DFT results

[PBEsol on HSE06 bands+SOC] CuAu-ordered Ga0.5Al0.5N in #115, pressurized to 7.5 GPa: spherically averaged electron mobility μ_n (300 K) = 761.8 cm² V⁻¹ s⁻¹, electron mobility in the ab plane at 300 K = 843.4 cm² V⁻¹ s⁻¹, c-axis electron mobility at 300 K = 598.6 cm² V⁻¹ s⁻¹, direction-averaged hole drift mobility at 300 K = 71.89 cm² V⁻¹ s⁻¹, basal-plane μ_p at 300 K = 75.81 cm² V⁻¹ s⁻¹, hole mobility μ_h along [001] at 300 K = 64.03 cm² V⁻¹ s⁻¹; vs measured: Ga0.5Al0.5N (alloy, P63mc): electron mobility = 74 cm²/(V s) (film, 4.4e+18 carriers per cm³, n-type, Si-In co-doped), electron mobility = 33.6 cm²/(V s) (film, doped, 1.4e+18 carriers per cm³, 295 K, Hall mobility, van der Pauw Hall effect); Ga0.5Al0.5N (alloy, wurtzite, P63mc): hole mobility = 2.7 cm²/(V s) (film, 2.2e+17 carriers per cm³, p-type, Mg-doped, on AlN/sapphire template)